Task: estimate the r2SCAN result for EuZn2GaSi (I4mm).
Answer: transverse wave speed c_T in a polycrystalline solid 2.834 km s⁻¹ and Debye temperature (elastic) 351.9 K

Task: estimate the HISS+SOC result for CdZn4S4Se (Imm2).
Answer: theoretical VBM–CBM gap 3.07 eV

Q: What does LDA give for Rb2Ga2Br5Cl (P1) (remark: doubtful: it includes the strain energy of another functional's geometry)?
A: The formation energy is -1.47 eV per atom.

Q: What does PBEsol give for cesium auride oxide (Cs3AuO) (P63/mmc)?
A: The volume is 35.9 Å³/atom.
Experiment gives it a volume of 37.49 Å³/atom (diffraction).

Q: What does PBEsol give for Nb6InBi (Pm-3)?
A: The a-axis lattice constant is 5.289 angstrom, the density ρ is 9.890 g/cm3 and the avg. NN distance r_NN is 2.711 angstrom.

Q: What does PET-MAD-S 1.6 (machine-learned potential) give for Sr2AuP (Fm-3m)?
A: The formation energy is -1.03 eV per atom.

Task: estimate the HSE06 result for KTlPb2Br6 (R3) (on the lattice of KTlSn2Br6).
Answer: theoretical smallest direct gap 3.335 eV

Q: What does PBEsol give for YLaAl4 (F-43m) (remark: without LO-TO splitting)?
A: The highest Γ-point phonon frequency is 362 cm-1.

Task: estimate the PBEsol result for PtZn2In (I-4m2).
Answer: resistivity–mean free path product in the basal plane 13.23 10⁻¹⁶ Ω m² and product of resistivity and electron mean free path along the c direction 21.66 10⁻¹⁶ Ω m²

Q: What does PBEsol give for Rb2ThPbS4 (P2/m)?
A: The formation energy is -1.43 eV per atom.

Task: estimate the r2SCAN result for AgAl4 (R-3m) (+2% uniaxial strain along [11-20]).
Answer: lattice constant c 33.76 angstrom, density ρ 4.382 g/cm3, avg. NN distance r_NN 2.793 angstrom, min. Ag–1NN distance 2.798 angstrom, largest Ag–ligand distance in the first coordination shell 2.931 angstrom and average Poisson strain -0.493 %

Task: estimate the AM05 result for TiNbCN (Pmm2) (remark: doubtful: it includes the strain energy of another functional's geometry).
Answer: formation energy -0.73 eV per atom

Q: What does HISS give for L12 Ni3Sn (Pm-3m) (-0.8% uniaxial strain along [001])?
A: The mean density of states in a window of roughly ±0.2 eV centred on E_F is 0.300 states/eV per atom, the average electron speed at the Fermi level is 3.281 10⁵ m/s, the strain-induced change in total energy is 0.392 meV atom⁻¹ and the uniaxial stress (+ tensile, − compressive) is -1.298 GPa.

Q: What does PBEsol give for Nb5Mo3 (P4/mmm) (at 3 GPa)?
A: The mean density of states in a window of roughly ±0.2 eV centred on E_F is 0.708 states/eV per atom.

Task: estimate the PET-MAD-S 1.6 (machine-learned potential) result for Li2Cu2SeTe (P-6m2) (remark: without LO-TO splitting).
Answer: highest Γ-point phonon frequency 280 cm-1

Task: estimate the r2SCAN result for delafossite ScCuO2 (R-3m) (-0.8% uniaxial strain along [1-100]).
Answer: total (electronic + ionic) dielectric constant 12.4